DFT results

crystal	space group	system	lab value	functional	remark	net magnetic moment μ [μB per atom]
tetragonal CuAgCoBr4	I-4	uniaxial strain ε = +1.5% along [110]	-	HSE	-	0.43
rhombohedral FrCoF6	R-3	with the lattice vectors of FrRhF6	-	r²SCAN	-	0.25
L12 CrPt3	Pm-3m	biaxial ε_∥ = +1.5%, (110) plane	unstrained Cr0.25Pt0.75 (Pm-3m): saturation moment per atom 0.63 μB (spontaneous magnetization)	r2SCAN+SOC	-	0.76
tetragonal MnPdNi2	P4/mmm	-	-	DFT-LDA	-	1.05
tetragonal Sc4Zr2Cr2ON	I4/mmm	-	-	HSE	-	0.78
rhombohedral Bi2CrInO6	R3	-	-	r2SCAN+rVV10	-	0.30
Gd3ScO	Pm-3m	+2.4% biaxial strain in the (001) plane	-	LDA+U	not the ground state	4.38
MnRh4	I4/m	-	-	rMS-RPBEl	not the ground state	0.64
monoclinic K3Pr2YS6	C2/m	-	-	r2SCAN+SOC	-	0.33
rhombohedral europium(III) oxychloride	R-3m	-	-	HISS	-	2.00
monoclinic NiC2N2SeS	Cm	uniaxial strain ε = +1.5% along [010]	-	rVV10	-	0.29
Co2Si	P-62m	on the lattice of Pd2Si	-	DFT-LDA	-	0.67
cubic ScRhFeCd	F-43m	-	-	PBEsol+SOC	-	0.48
tetragonal Ti3NbCu2	P4/mmm	with the lattice vectors of Ti3NbPd2	-	optB86b-vdW	-	0.18
FePtAgNi5	P4/mmm	-	-	GGA-PBEsol	-	0.77
CuBrCl	P21/m	on the lattice of AgBrCl	-	r2SCAN+D3(BJ)	-	0.33